{"compound": "monoclinic Fe2NiO6Si", "space_group": "P2/c", "method": "r2SCAN+U", "atomic volume [Å³ per atom]": 10.5}
{"compound": "Ga", "space_group": "Immm", "experimental value": "Ga (Cmcm): volume 18.63 Å³/atom (220 K, diffraction)", "method": "r²SCAN", "atomic volume [Å³ per atom]": 20.3}
{"compound": "cubic intermetallic Ti2Co3RhIn2", "space_group": "Pn-3m", "method": "PBEsol", "atomic volume [Å³ per atom]": 14.0}
{"compound": "orthorhombic scandium tungsten phosphide ScWP", "space_group": "Pnma", "method": "r²SCAN", "atomic volume [Å³ per atom]": 15.8}
{"compound": "orthorhombic intermetallic Mn2Pd", "space_group": "Cmcm", "method": "r²SCAN", "atomic volume [Å³ per atom]": 14.9}
{"compound": "LiAl(SeO4)2", "space_group": "C2", "method": "r²SCAN", "atomic volume [Å³ per atom]": 15.9}
{"compound": "orthorhombic FMg2Se4V", "space_group": "Pnnm", "method": "r2SCAN+rVV10", "atomic volume [Å³ per atom]": 24.9}
{"compound": "GaNbMoO7", "space_group": "P-1", "method": "r2SCAN+rVV10", "atomic volume [Å³ per atom]": 11.1}
{"compound": "orthorhombic manganese aluminum arsenide Mn3AlAs3", "space_group": "C222_1", "method": "r2SCAN+rVV10", "atomic volume [Å³ per atom]": 20.9}
{"compound": "tetragonal palladium gallium selenide PdGa2Se4", "space_group": "I-42d", "method": "r2SCAN+rVV10", "atomic volume [Å³ per atom]": 26.2}
{"compound": "tetragonal copper magnesium cobalt oxide Cu5MgCo12O24", "space_group": "I-4m2", "method": "r2SCAN+U", "atomic volume [Å³ per atom]": 9.3}
{"compound": "orthorhombic niobium nickel phosphide Nb2Ni3P4", "space_group": "Pnma", "method": "r²SCAN", "atomic volume [Å³ per atom]": 13.4}